Simulation summary

2H-WSe2, (0001) in-plane biaxial strain of -1.2% by GFN1-xTB (tight binding) (remark: without LO-TO splitting) -> ω_max(Γ) 315 1/cm [experiment: unstrained WSe2 (P63/mmc): highest zone-centre phonon 310 cm⁻¹ (resonant Raman scattering)]